Simulation summary

compound & symmetry & system & theory & remark & computed E_gap [eV] & measured \\
\hline
B6N5P & Cm & - & PW91 & - & 1.41 & - \\
NiMg & Pm-3m & - & DFT-PBEsol & - & 0.00 & - \\
Mn2Co4SnSb & R-3m & on the lattice of Mn2Co4GeSb & LDA (VWN) & - & 0.00 & - \\
YScGaN3 & Imm2 & on the lattice of YScInN3 & r²SCAN0 & - & 3.26 & - \\
SrLaCuO4 & I4mm & - & HSEsol & - & 0.00 & - \\
sphalerite zinc telluride & - & +2% biaxial strain in the (111) plane & GW (G₀W₀@PBE) & - & 1.67 & unstrained ZnTe (cubic, F-43m): band gap 2.2 eV (298 K) \\
SnSi7Ge8 & Cm & +2.4% biaxial strain in the (100) plane & DFT-r2SCAN & - & 0.29 & - \\
Cs2CuAsBr6 & P4/mmm & at 6 GPa & DFT-PBEsol & - & 0.00 & - \\
ZrSnS4 & - & 2D sheet & DFT-HSE06 & - & 1.10 & - \\
ordered Ta0.75Nb0.25P & Pmmm & - & DFT-PBEsol & - & 0.00 & - \\
cubic rubidium magnesium fluoride & - & - & HSE06@PBE & - & 9.14 & - \\
LiC & Immm & +3% biaxial strain in the (010) plane, other dimensions held & GW (G₀W₀@PBE) & - & 5.44 & - \\
ordered Sn0.5Ge0.5Se0.5Te0.5 & - & 2D sheet, +1.6% uniaxial strain in its plane, at right angles to a shortest lattice vector & HSE06@PBE & doubtful: the step to a band edge, which was taken from another method's bands, may not hold here & 0.81 & - \\
Mo4SSeTe6 & Pm & -0.5% uniaxial strain along [010] & HSE06@PBE & - & 0.94 & - \\
Na2Mg3Te4 & P-43m & - & PBE0 & - & 3.79 & - \\
ordered In0.8Al0.2P & Imm2 & at 6 GPa & HSE06@PBE & - & 2.04 & In0.8Al0.2P (P63mc): band gap 1.8 eV (nanostructure, 300 K, broad cathodoluminescence peak assigned to the shell) \\
Pd2Au3Ag2Si3 & P2/m & - & DFT-PBEsol & - & 0.00 & - \\
AgCuZn2 & P4/mmm & - & DFT-r2SCAN & - & 0.00 & - \\
Pb4Sn2P2O13 & Imm2 & on the lattice of Pb4Sn2Sb2O13 & DFT-HSE06 & - & 1.65 & - \\
InCu3O2 & R-3m & - & MS2 & - & 0.00 & - \\
ordered In0.5Al1.5O3 & R3 & - & PBE0 & - & 5.97 & - \\
Pt3PdSi4 & Pm & +3.6% biaxial strain in the (100) plane & DFT-r2SCAN & - & 0.00 & - \\
cesium platinide & P6_3/mmc & - & revPBE & - & 1.91 & - \\
Zn4S3Se & P3m1 & +1.5% biaxial strain in the (0001) plane & DFT-PBEsol & - & 1.55 & - \\
Ga2AlBN4 & P3m1 & - & r²SCANh & - & 3.72 & - \\
ScInGa2O6 & P3m1 & +1% biaxial strain in the (0001) plane & r²SCAN0 & - & 4.63 & - \\
niobium dioxide & I4_1/a & - & HSEsol & - & 1.15 & NbO2 (distorted rutile (low-temperature tetragonal), I41/a): band gap 0.57 eV (film, 20 nm, FTIR reflectance and transmittance) \\
LiAuClI & Pmm2 & - & GW (G₀W₀@PBE) & - & 2.42 & - \\
In2AlAs3 & I-4m2 & - & HSE06@PBE & - & 0.94 & - \\
wurtzite Si0.5Ge0.5 & P6_3mc & -1.6% biaxial strain in the (0001) plane & HSE06@PBE & - & 0.91 & Si0.5Ge0.5 (alloy, amorphous): optical gap 1.43 eV (film, hydrogenated a-Si,Ge:H, about 50 at.% Ge, magnetron sputtered, Tauc plot) \\
rock-salt CrN & Fm-3m & - & HSE03 & not the ground state & 0.00 & - \\
Pb4PtO6 & R-3c & - & HSE06@PBE & - & 1.33 & - \\